Simulation summary

Within r2SCAN, LaCoSi3 [I4mm] is found to have a room-temperature resistivity of 27.6 μΩ·cm. Zr₄P₃Te₂ [R-3m] (wavelength: 633, thickness: 10) was studied in r²SCAN+rVV10, for the best-conducting or the mean polarisation, where its lowest plasmon energy (best-conducting or mean polarization) equals 18.66 eV. TiTa₂S₆ [P-31m] was studied in r²SCAN+rVV10, where its width of the spectral range with hyperbolic behavior equals 0.43 eV, its chroma equals 16, its L* colour parameter equals 69, its red–green coordinate a* equals -4, its colour coordinate b* equals 16 and its smallest principal value of ħω_p equals 1.40 eV. Within PBEsol, Sr2Mg2Rh [P21/m] (wavelength: 633, thickness: 10) is found to have a colour coordinate b* of 5, a chroma of 5, a solar absorptance of a flat surface of 36 %, a daylight transmittance at a film thickness of 10 nm of 42 %, a width of the spectral range with hyperbolic behavior of 0.00 eV and a ΔR between polarizations at 633 nm of 20 points. Within PBEsol, MgNi₃C [Pm-3m] is found to have a ΔHf of -0.17 eV atom⁻¹. Heusler YMgZn₂ was studied in r2SCAN, where its volume equals 19.6 A^3/atom. potassium iodate [I-42m] was studied in r2SCAN, where its volume equals 17.8 A^3/atom. Experiment gives KIO3 (P1) a volume of 17.76 Å³/atom (diffraction). Within r²SCAN, from the optical spectrum, YN6 [P63/m] is found to have an intraband plasma energy ħω_p of 1.54 eV. Within r2SCAN, NaCa₂ScO₄ [Fmm2] is found to have a calculated minimum direct band gap of 4.44 eV. Within r2SCAN, K₂Pb₂Se₃ [R3] is found to have a ΔHf of -0.96 eV atom⁻¹. MgVO(PO₄)F₂ [Aea2] was studied in r²SCAN, of the electrons alone, at long wavelengths, where its refraction index equals 1.800 and its n_max − n_min equals 0.232. La₂MnRhO₆ [C2/m] was studied in r2SCAN, where its ΔHf equals -2.68 eV atom⁻¹. ThO(CO3) [Amm2] was studied in HSE06, where its static dielectric constant ε0 equals 20.1. Within r2SCAN, LiAuO₂ [C2/m] is found to have a high-frequency dielectric constant ε∞ of 5.49. Within r2SCAN, Lu₂ZrH₂O₄ [I4/mmm] is found to have an ε∞ (r2SCAN) of 4.82. Within r²SCANh, Li2AgFeF6 [R3] is found to have a magnetization M of 0.00 Bohr magnetons per atom. Pb₂HgO₂F₂ [C2/m] was studied in r²SCAN+rVV10, where its static dielectric constant ε0 equals 26.9. Within HSE06, CsBeInF₄ [Pnma] is found to have a calculated band gap of 5.09 eV. NaLi₂BrCl₂ [Cmc2₁] was studied in r2SCAN (remark: without LO-TO splitting), where its highest-frequency Γ mode without LO–TO splitting equals 382 cm⁻¹. ReNiRu₂ [Cmcm] was studied in r2SCAN, where its ΔHf equals -0.01 eV atom⁻¹. Within r²SCAN with independent particles and HSE06's gap, at 589 nm, Sr2ZrTeO6 [R-3] is found to have a Δn at 589 nm (for hν < direct Eg) of 0.013 and a refractive index at 589 nm (for photon energies below the direct gap) of 2.38. MgPd2Sn2 [P-4m2] (wavelength: 633, thickness: 10) was studied in PBEsol, where its chroma equals 22, its solar absorptance of a flat surface equals 21 %, its daylight transmittance at a film thickness of 10 nm equals 48 %, its width of the spectral range with hyperbolic behavior equals 0.00 eV and its ΔR between polarizations at 633 nm equals 5 points. LiAsTe2 [Fd-3m] was studied in r2SCAN, where its electron density-of-states effective mass equals 0.83 m_0, its electron effective mass in the lightest direction equals 0.22 m_0, its effective electron mass mn* in the direction of largest mass equals 0.22 m_0, its vertical energy gap from the conduction band edge to the next band up equals 0.28 eV, its hole DOS mass equals 1.82 m_0 and its hole effective mass in the lightest direction equals 0.37 m_0. Bi2S3 [R-3m] (temperature: 300, bands: hse06, carriers: electrons, doping: 19) was studied in AMSET (r²SCAN's bands fitted to HSE06's, with spin-orbit coupling), where its AMSET electron drift mobility at T = 300 K equals 141 cm² V⁻¹ s⁻¹, its AMSET-calculated n-type mobility at 300 K along the axis with the second-highest mobility equals 197 cm² V⁻¹ s⁻¹, its ratio of POP to total scattering rate for electrons in the pristine crystal at T = 300 K equals 97 %, its 1/τ_POP (electrons, pure crystal, 300 K) equals 49.6 per ps, its electrical conductivity at an electron concentration of 10¹⁹ cm⁻³ and 300 K (AMSET) equals 307 S/cm and its Seebeck coefficient calculated with AMSET at 300 K and an electron concentration of 10¹⁹ cm⁻³ equals -139 uV/K. As measured, Bi2S3 (Pnma) has an electron mobility of 200 cm²/(V s) (298 K). LiCdP [Pnma] was studied in HSE06, where its calculated minimum direct band gap equals 1.08 eV and its mass density equals 4.43 g cm⁻³. When LiCdP (half-Heusler, F-43m) is measured, the band gap is 1.3 eV. CaTiN2 [P63/mmc] was studied in r²SCAN+rVV10, where its volume equals 11.4 A^3/atom. When CaTiN2 (Pmmn) is measured, the volume is 13.41 Å³/atom (293 K, diffraction). Ta(TeO₃)₂Cl [R-3m] was studied in r²SCAN, of the electrons alone, at long wavelengths, where its n_max − n_min equals 0.257 and its refraction index equals 2.118. RbKO [Pnma] was studied in r2SCAN, where its magnetization M equals 0.00 Bohr magnetons per atom. Within r²SCAN+rVV10, Cs₂AgGaCl₆ [Fm-3m] is found to have a mh* along the heaviest direction of 0.88 m_0, an energy separation between the highest and second-highest valence bands at the VBM k-point of 0.00 eV, a smallest splitting between the lowest and next conduction bands near the conduction band minimum of 4.38 eV, a minimum splitting between the top two valence bands near the VBM of 0.00 eV, a heaviest directional mass among electrons and holes of 0.88 m_0 and a heavier of the conduction- and valence-band DOS masses of 5.41 m_0. monoclinic silver monoxide was studied in HSE06, where its ΔHf equals 0.10 eV atom⁻¹. Measurements on it find a formation enthalpy of -12 kJ/mol (at 298 K). Sr₁₉V₁₂O₄₉ [P3] (NSP calculation) was studied in r2SCAN, where its calculated band gap equals 1.78 eV. Within r²SCAN+rVV10, CaPbCu₂Te₃ [Pnma] is found to have a volume of 27.8 A^3/atom.